DFT results

rhombohedral Ca₂Ir₃Pb (R3̄m, #166) / HSEsol / DOS near EF (about ±0.2 eV) 0.505 states/eV per atom
orthorhombic Sc₄SnSe₃ (Cmmm, #65) / MS2 (remark: doubtful: it includes the strain energy of another functional's geometry) / formation enthalpy -1.42 eV per atom
monoclinic bismuth tetroxide (C2/c, #15), +3% biaxial strain in the (001) plane, other dimensions held / r2SCAN / mean NN distance 2.134 Å / minimum first-shell distance around Bi 2.117 Å / maximum first-shell bond length around bismuth 2.332 Å
hexagonal scandium orthophosphate (P6₂22, #180), on the lattice of AlPO4 / evGW@r²SCAN / calculated Eg 8.76 eV [observed: unstrained ScPO4 (I41/amd): band gap 7.2 eV]
rhombohedral NaZn₄As₃ (R3̄m, #166), +0.8% uniaxial strain along [11-20] / PET-OMat-S (machine-learned potential) / cell volume per atom 21.2 Å³/atom [observed: unstrained NaZn4As3 (R-3m): volume 20.61 Å³/atom (200 K, diffraction)]
orthorhombic Ni₃B₂ (Immm, #71) / PET-OMat-S (machine-learned potential) / lowest optical-branch frequency at the BZ center (negative for an imaginary mode) 183.4 cm⁻¹
orthorhombic ordered W₀.₅Mo₀.₅Te₂ (Amm2, #38) / DD-RSH-CAM / calculated Eg (direct) 1.433 eV
ZrIr2Si2 (I4/mmm) / r2SCAN / bulk modulus B 228 GPa
orthorhombic FeAu₂In (Pmmm, #47), +3% uniaxial strain along [100] / PET-OMat-S (machine-learned potential) / cell volume per atom 17.7 Å³/atom
B2PSb (Pmc21) / PBEsol / formation enthalpy 0.05 eV per atom
orthorhombic ordered Hf₀.₅Zr₀.₅Ag₂ (Immm, #71) / MACE-MPA-0 (machine-learned potential) / formation enthalpy -0.03 eV per atom
orthorhombic WMn₂GaB₄ (Pmmm, #47) / r2SCAN / magnetic moment 0.50 μB per atom
rhombohedral LaMgPO (R3̄m, #166) / MACE-MPA-0 (machine-learned potential) (remark: without LO-TO splitting) / ω_max(Γ) 435 cm⁻¹
hexagonal AlB₅N₅As (P6̄m2, #187), on the lattice of AlB5N5P / LDA / DOS near EF (about ±0.4 eV) 0.048 states/eV per atom
rhombohedral Cm₃CdO₄ (R3̄m, #166) / PBEsol+SOC / max. atomic spin moment ms 6.335 μB / maximum magnitude of the site-projected orbital moment 0.155 μB
TeCl4 (I41/amd) / PBEsol+D3(BJ) / calculated Eg 2.89 eV
monoclinic FeRu₅Sn₆ (C2/m, #12) / r²SCAN+rVV10 / magnetic moment 0.48 μB per atom
tetragonal AuCu₂Mg (I4̄m2, #119) / EAM (force field) (remark: without LO-TO splitting) / ω_max(Γ) 335 cm⁻¹
orthorhombic sulphuryl chloride (Fdd2, #43) / MACE-MPA-0+D3(BJ) (machine-learned potential) (remark: doubtful: it relaxed to a cell whose proportions differ from the given one's by over 8%) / cell volume per atom 22.7 Å³/atom
Sr2ZrNbO6 (Fm-3m) / HSE06 / cell volume per atom 13.6 Å³/atom
orthorhombic Pd₇Cu (Fmmm, #69) / GFN1-xTB (tight binding) (remark: without LO-TO splitting) / ω_max(Γ) 187 cm⁻¹
tetragonal Ti₂W₂N₃ (I4/mmm, #139) / PET-OMat-S (machine-learned potential) / isotropic shear modulus μ (Hill approximation) 170.9 GPa / Young's modulus E in the Hill approximation 431.8 GPa / C11 607.4 GPa / C12 125.7 GPa / C13 154.4 GPa / C33 657.0 GPa
Mg7Cd (P-6m2) / SCAN / cell volume per atom 21.7 Å³/atom
trigonal Au₅Ag₄Bi (P3m1, #156) / MS-PBEl / DOS near EF (about ±0.2 eV) 0.296 states/eV per atom
tetragonal U₂PdC₂ (I4/mmm, #139) / HISS / DOS near EF (about ±0.2 eV) 0.136 states/eV per atom / spin polarization around the Fermi energy 65.21 % / max. atomic spin moment ms 1.674 μB
Pd2CuGa (P4/mmm), -1.6% biaxial strain in the (001) plane / MGGAC / DOS near EF (about ±0.2 eV) 0.185 states/eV per atom
SnSi7 (R-3m) / vdW-DF2 / DOS near EF (about ±0.4 eV) 0.172 states/eV per atom
tetragonal MnCu₂Zn (P4/mmm, #123), -0.5% biaxial strain in the (001) plane / PBEsol / relative change in the (001) interplanar spacing 0.762 %
cubic LiTiRhSn (F4̄3m, #216) / DD-r²SCANH / calculated Eg (direct) 1.909 eV
orthorhombic BaCr₂O₅ (Pmmn, #59) / PBEsol / formation enthalpy -2.19 eV per atom
La3FeAl2O9 (Cmmm), +1.6% uniaxial strain along [010] / PBEsol / calculated Eg 0.00 eV
Cl (C2/m) / HSE06+D3(BJ) / cell volume per atom 29.8 Å³/atom [observed: Cl (Cmce): volume 27.53 Å³/atom (22 K, diffraction)]